At the mBEEF level, TaNbAl2F10 (C2/m) (remark: doubtful: it includes the strain energy of another functional's geometry) shows a formation energy of -2.70 eV/atom.
According to DFT-r2SCAN, a free-standing 2D crystal of MnPt3O8 (R-3m) (thickness of 2 layers) (remark: not the ground state) has a conduction band minimum below the vacuum level of 5.93 eV.
At the DFT-PBEsol level, the alpha-iron disilicide (110) surface (5.7 Å thin film) shows a vacuum work function of 4.92 eV. As measured, FeSi2 (Cmce) has a work function of 4.7 eV (film, ultraviolet photoelectron spectroscopy).
According to PET-OMAD-S (machine-learned potential), Na substituting for Si in Y5Si3 (P63/mcm) (1 in 12) has a substitution energy E_sub of 3.62 eV.
At the rVV10 level, a free-standing 2D crystal of antimony(III) telluride (P-3m1) (thickness of 2 layers) shows a computed lowest direct band-gap energy E_dir of 0.509 eV.
According to DFT-PBEsol, a Ge_As center in Pd7CuAs2 (I4/mmm) (1 in every 6 substituted) (remark: doubtful: it relaxed to a cell whose proportions differ from the given one's by over 8%) has a D(E) averaged from about 0.4 eV below to about 0.4 eV above EF of 0.476 states/eV per atom.
At the DFT-r2SCAN level, YRhPtSi2 (I-4m2) shows a cell length a of 4.040 Å and a unit-cell edge length c of 10.09 Å.
At the DFT-PBEsol level, the AcOH (110) surface (F-43m) (6.2 Å thin film) shows an E_surf of 0.78 J/m².
According to DFT-HSE06, a Ga_Al center in Ti2Cu3Al (P6_3/mmc) (1 in every 6 substituted) has a substitution energy E_sub of -0.04 eV.
According to DFT (LDA), the (110) surface of Ir5CuAl4 (P4/mmm) (6.3 Å film) has a D(E) averaged from about 0.2 eV below to about 0.2 eV above EF of 0.794 states/eV per atom.
According to mBEEF, Sc substituting for Cu in CuInTe2 (I-42d) (1 in 8) (remark: doubtful: it includes the strain energy of another functional's geometry) has a substitution energy E_sub of -0.60 eV.
At the DFT-r2SCAN level, a P_N center in Hf6NO (P-31c) (1 in every 4 substituted) (remark: doubtful) shows a substitution energy E_sub of 2.51 eV.
According to PET-OMAD-S (machine-learned potential), a Ta_Al center (site 2 of 2) in D022 niobium trialuminide (I4/mmm) (1 in every 27 substituted) has a substitution energy E_sub of 1.48 eV.
At the r2SCAN+rVV10 level, a Co_Ag center in ScAgSn2Se4 (P2/m) (1 in every 4 substituted) shows a total magnetic moment per cell of 2 μ_B and a max. atomic spin moment ms of 1.913 μ_B.
According to TM, the (100) surface of AgTl3Te2 (P21/c) (9.9 Å film) has a conduction band minimum below the vacuum level of 3.59 eV.
At the DFT-HSE06 level, a Cd_Al center (site 1 of 2) in In3AlO6 (R-3) (1 in every 4 substituted) (remark: doubtful: the cells may be in different spin or electronic states, so their differences needn't come from the stated change) shows a computed widest DOS gap near the Fermi level EF of 2.368 eV and a computed highest occupied to lowest unoccupied eigenvalue gap of 0.000 eV.
According to HSE06+D3, Y6C3Br4Cl2 (P-1) has an avg. distance from Cl to its 3 NNs of 2.741 Å.
At the r2SCAN+D4 level, AgIn3Sb2Te2 (P-4m2) shows a formation energy of -0.28 eV/atom.
At the vdW-DF3-opt1 level, an As_Te center (next to 2 Hg and 2 Zn) in Hg2Zn2SeTe3 (P-4m2) (1 in every 12 substituted) (remark: doubtful: it includes the strain energy of another functional's geometry) shows a substitution energy E_sub of 0.71 eV.
At the PET-MAD-S 1.6+D3(BJ) (machine-learned potential) level, Zr2SSe3 (Pmn2_1) shows a formation energy of -1.65 eV/atom.
According to DFT (LDA), MnAsSeS3 (P-1) (remark: doubtful: it includes the strain energy of another functional's geometry) has a formation energy of -0.41 eV/atom.
According to GFN1-xTB (tight binding), P substituting for C (next to 3 Ge and 1 Si) in Ge3SiC (Cm) (1 in 6) has a D(E) averaged from about 0.4 eV below to about 0.4 eV above EF of 0.129 states/eV per atom.
According to r2SCAN+rVV10, a neutral V_Sc center in Sc2TeS (P6_3/mmc) (32-atom supercell, elemental reference states) has an E_f of 1.64 eV.
According to optB86b-vdW, the Co7Ga3 (110) surface (C2/m) (7.6 Å thin film) has a D(E) averaged from about 0.2 eV below to about 0.2 eV above EF of 1.165 states/eV per atom, an electron spin polarization in an energy window around EF of -61.30 % and a max. atomic spin moment ms of 1.753 μ_B.
At the r2SCAN+SOC level, a neutral V_Sn center in Sr3Ir4Sn4 (I-42m) (33-atom supercell, elemental reference states) (remark: doubtful: it includes the strain energy of another functional's geometry) shows an E_f of 2.96 eV.
At the rVV10 level, Cl substituting for O in BaP2O4H4 (Ccce) (1 in 16) shows a substitution energy E_sub of 3.53 eV.
According to r2SCAN-L, Mo substituting for Zr (8-fold site) in Zr5Ge4 (P63/mcm) (1 in 20) (remark: doubtful: it includes the strain energy of another functional's geometry) has a substitution energy E_sub of 0.98 eV.
According to HISS, the (010) surface of Y6Bi5Te (C2/m) (13.2 Å film) (remark: doubtful: it includes the strain energy of another functional's geometry) has an E_surf of 1.12 J/m².
According to DFT-HSE06, Pb4O7Br (C2/m) (far pair) has a computed widest DOS gap near the Fermi level EF of 0.313 eV and a computed highest occupied to lowest unoccupied eigenvalue gap of 0.313 eV.
According to DFT-PBEsol, CoNi3Cu10 (C2) has a mass per unit volume of 9.379 g cm⁻³, a mean nearest-neighbour distance of 2.478 Å, a cell length a of 4.331 Å, a unit-cell edge length b of 17.48 Å, a unit-cell edge length c of 4.331 Å and an angle β between the conventional lattice vectors a and c of 109.9 °.
According to DFT-PBEsol, ZrTiPt10 (C2/m) has a formation energy of -0.66 eV/atom.
At the DFT-HSE06 level, the (010) surface of ScIn4N5 (Cm) (5.3 Å film) shows an E_surf of 1.55 J/m².